{"formula": "SnGeSeTe", "case": "nanosheet, +1.6% uniaxial strain in its plane, at right angles to a shortest lattice vector", "xc": "HSE06@PBE", "remark": "doubtful: the step to a band edge, which was taken from another method's bands, may not hold here", "valence band maximum below the vacuum level [eV]": 3.93}
{"formula": "ScGe₂SbSe₅", "sg": "P3m1, no. 156", "xc": "GW (G₀W₀@PBE)", "calculated min. direct gap [eV]": 0.923}
{"formula": "VWC", "sg": "P3m1", "xc": "SevenNet-l3i5 (machine-learned potential)", "lowest optical-branch frequency at the BZ center (negative for an imaginary mode) [cm-1]": 164.9}
{"formula": "β-germanium(II) telluride", "xc": "mBJ", "calculated VBM–CBM gap [eV]": 0.37, "expt.": "GeTe (distorted rock salt, R3m): band gap 0.6 eV"}